At the PBE+rVV10L level, cubic Cs3Sb in Fm-3m (-2% uniaxial strain along [110]) shows a calculated band-gap energy of 0.55 eV. In experiments on unstrained Cs3Sb (DO3, Fm-3m), the band gap is 1.6 eV.
At the DFT-PBEsol level, SiGe in P-6m2 (+2% uniaxial strain along [11-20]) (remark: doubtful: the gap is so narrow that the bands may be crossed or inverted) shows a calculated band-gap energy of 0.02 eV. Experimentally, Si0.5Ge0.5 (alloy, amorphous) has an optical gap of 1.45 eV (film, hydrogenated a-Si,Ge:H, about 50 at.% Ge, glow discharge, Tauc plot).
According to DFT (LDA), HfPtSSe₃ in P3m1 has a calculated band-gap energy of 0.00 eV.
At the BLYP+D3(BJ) level, InAl₂GaO₆ in R3 (under biaxial strain of +2% in the (0001) plane) shows a calculated band-gap energy of 2.71 eV.
According to DFT-PBE, V3P2Se3 in P-62m has a calculated band-gap energy of 0.00 eV.
According to GW (G0W0@PBE), Sc₂BiAlO₆ in R3 has a calculated band-gap energy of 4.07 eV.
According to PBE+D3(BJ), ilmenite-type calcium tin oxide (at a pressure of 3 GPa) has a calculated band-gap energy of 2.98 eV. As measured, CaSnO3 (R-3) at ambient pressure has a band gap of 4.4 eV (powder, optical absorption).
At the DFT-HSE06 level, LiAgMn2O4 in P2/m (spins ferromagnetic) shows a calculated band-gap energy of 1.92 eV.
At the PBE0@PBE level, Ga₄P₃As in Amm2 (at a pressure of 3 GPa) shows a calculated band-gap energy of 2.66 eV. Experimentally, GaP0.75As0.25 (alloy, F-43m) has a band gap of 2.12 eV (300 K, indirect, single-crystal epitaxial film, optical measurement).
According to HSE06@PBE, InNbO₂Te₂ in P2₁ (uniaxially strained by +2% along [001], zero transverse strain) has a calculated band-gap energy of 0.92 eV.
At the DFT-PBE level, Ga₃BAs₄ in P-43m shows a calculated band-gap energy of 0.53 eV.
At the PW91 level, ScGa₂AlN₄ in Cm shows a calculated band-gap energy of 2.52 eV.